First-principles data

compound; space group; case; theory; remark; result; observed
CrB-type strontium monosilicide; #63; -; PBE+D3; -; electronic density of states near the Fermi level (within about 0.2 eV) 0.377 states/eV per atom; -
rock-salt CdS; Fm-3m; -; MACE-MPA-0 (machine-learned potential); -; cell volume per atom 20.9 Å³ per atom; CdS (F-43m): volume = 24.81 Å³/atom (diffraction)
monoclinic PPbSe3; #14; I atom occupying a Se lattice site (site 1 of 3), substitution level 1/24; WC; -; "M_tot per cell 1 μ_B; maximum site-projected spin moment 0.281 μ_B"; -
monoclinic Ca5Sr; #12; Hf atom occupying a Sr lattice site, substitution level 1/6; r²SCAN; -; electronic density of states near the Fermi level (within about 0.4 eV) 1.172 states/eV per atom; -
trigonal C5Si3Ti2; #156; In atom occupying a Ti lattice site (site 2 of 2), substitution level 1/6; PBE; doubtful: the moment doesn't fit the electron count, so bands are partly filled on this k-mesh; "M_tot per cell 0.813 μ_B; maximum site-projected spin moment 0.038 μ_B"; -
orthorhombic germanium monoselenide; -; isolated sheet, 2L; rev-vdW-DF2; -; "average nearest-neighbor distance 2.553 angstrom; distance between the outermost atomic planes 8.119 angstrom; average layer-to-layer distance 5.545 angstrom"; -
cubic C6CdCs2FeN6; #225; neutral N-site vacancy, 32-atom cell, μi = μi(pure element); RPBE; doubtful: it includes the strain energy of another functional's geometry; E_f 4.60 eV; -
hexagonal ClHPb; #194; -; PBEsol; -; "lattice constant a 3.927 angstrom; c-axis lattice parameter 8.528 angstrom; crystal density 7.106 g/cm^3; average nearest-neighbor distance 2.549 angstrom; minimum interatomic distance 2.267 angstrom"; -
monoclinic BiSb3Se2Te4; #8; isolated sheet, 1L nanosheet; RPBE+D3; -; calculated Eg^dir 1.023 eV; -
rock-salt HfC; Fm-3m; (110) surface, 4.8 Å film; LDA; -; "average nearest-neighbor distance 2.231 angstrom; film thickness measured between the outermost atomic centers 3.119 angstrom; minimum interatomic distance 2.215 angstrom"; -
(110) tetragonal niobium monophosphide surface; #109; 5.9 Å thin film; PBEsol; -; work function Φ 3.87 eV; -
(110) rock-salt barium monotelluride surface; -; 19.7 Å thin film; HSE06; -; calculated Eg^dir 1.978 eV; -